ZnCd2SSe2 (space group Imm2) was studied in r²SCAN (remark: without LO-TO splitting), where its highest-frequency Γ mode without LO–TO splitting equals 271 1/cm.
AlCo2Ge2 (space group P-3m1) (biaxially strained by +2% in the (0001) plane) was studied in HSE06 (remark: without LO-TO splitting), where its highest-frequency Γ mode without LO–TO splitting equals 331 1/cm.
Tl2SnPbSe3 (space group Cm) was studied in r²SCAN (remark: without LO-TO splitting), where its highest-frequency Γ mode without LO–TO splitting equals 173 1/cm.
Within PET-MAD-S 1.6 (machine-learned potential), CdLi2F6 (space group Fm-3m) (remark: without LO-TO splitting) is found to have a highest-frequency Γ mode without LO–TO splitting of 526 1/cm.
SnCuRhMg (space group F-43m) was studied in r²SCAN (remark: without LO-TO splitting), where its highest-frequency Γ mode without LO–TO splitting equals 265 1/cm.
Pd2Si (space group P-62m) was studied in PET-OMat-S (machine-learned potential) (remark: without LO-TO splitting), where its highest-frequency Γ mode without LO–TO splitting equals 341 1/cm.
Within PBEsol, Zn5Se4Te (space group I-4m2) (+2% biaxial strain in the (100) plane, other dimensions held) (remark: without LO-TO splitting) is found to have a highest-frequency Γ mode without LO–TO splitting of 223 1/cm.
Within r²SCAN, ordered In0.8Ga0.2Sb (space group Imm2) (remark: without LO-TO splitting) is found to have a highest-frequency Γ mode without LO–TO splitting of 202 1/cm.
Within PET-OMat-S (machine-learned potential), Ba2IrNiO6 (space group Fm-3m) (+1% biaxial strain in the (001) plane) (remark: without LO-TO splitting) is found to have a highest-frequency Γ mode without LO–TO splitting of 690 1/cm.
Within SevenNet-0 (machine-learned potential), BiRb2CsF6 (space group R3) (remark: without LO-TO splitting) is found to have a highest-frequency Γ mode without LO–TO splitting of 417 1/cm.
Within PBEsol, MoSiN2 (space group P3m1) (remark: without LO-TO splitting) is found to have a highest-frequency Γ mode without LO–TO splitting of 985 1/cm.
Within PBEsol, Al2InScN4 (space group R-3m) (under an applied pressure of 7.5 GPa) (remark: without LO-TO splitting) is found to have a highest-frequency Γ mode without LO–TO splitting of 745 1/cm.
AgGeSb (space group P63mc) was studied in r²SCAN (remark: without LO-TO splitting), where its highest-frequency Γ mode without LO–TO splitting equals 175 1/cm.
Within r²SCAN, Cu3Pt2 (space group R-3m) (biaxially strained by -1.2% in the (0001) plane) (remark: without LO-TO splitting) is found to have a highest-frequency Γ mode without LO–TO splitting of 249 1/cm.
Within r²SCAN, SnCSi (space group Imm2) (biaxially strained by +1.2% in the (001) plane) (remark: without LO-TO splitting) is found to have a highest-frequency Γ mode without LO–TO splitting of 598 1/cm.
Within PBEsol, Mg2Cd3S4Se (space group R3m) (-1.5% biaxial strain in the (10-10) plane) (remark: without LO-TO splitting) is found to have a highest-frequency Γ mode without LO–TO splitting of 372 1/cm.
Within PBEsol, ordered Sc0.5Al0.5N (space group R3m) (under biaxial strain of +3% in the (0001) plane, other dimensions fixed) (remark: without LO-TO splitting) is found to have a highest-frequency Γ mode without LO–TO splitting of 644 1/cm.
BiMgO3 (space group R-3) (biaxially strained by -2% in the (10-10) plane) was studied in r²SCAN (remark: without LO-TO splitting), where its highest-frequency Γ mode without LO–TO splitting equals 617 1/cm.
Experiment gives SiC (3-layer polytype, F-43m) a highest zone-centre phonon of 795 cm⁻¹ (Raman). Within PET-OMAD-S (machine-learned potential), wurtzite SiC (starting from the wurtzite structure) (remark: without LO-TO splitting) is found to have a highest-frequency Γ mode without LO–TO splitting of 839 1/cm.
Measurements on unstrained ZrBaO3 (cubic perovskite, Pm-3m) find a highest zone-centre phonon of 516 cm⁻¹ (single crystal, infrared reflectivity with Kramers-Kronig analysis). ZrBaO3 (space group I4/mcm) (biaxially strained by +1.5% in the (001) plane) was studied in PBEsol (remark: without LO-TO splitting), where its highest-frequency Γ mode without LO–TO splitting equals 778 1/cm.
Within r²SCAN, AlGa2Ni2 (space group P-3m1) (biaxially strained by +0.5% in the (0001) plane) (remark: without LO-TO splitting) is found to have a highest-frequency Γ mode without LO–TO splitting of 353 1/cm.
PtRu3 (space group Pm-3m) was studied in HSEsol (remark: without LO-TO splitting), where its highest-frequency Γ mode without LO–TO splitting equals 199 1/cm.
VTiHfN3 (space group P3m1) (biaxially strained by -0.8% in the (0001) plane) was studied in r²SCAN (remark: without LO-TO splitting), where its highest-frequency Γ mode without LO–TO splitting equals 584 1/cm.
MgSe2 (space group R-3m) (+2.4% biaxial strain in the (0001) plane) was studied in PET-OMat-S (machine-learned potential) (remark: without LO-TO splitting), where its highest-frequency Γ mode without LO–TO splitting equals 265 1/cm.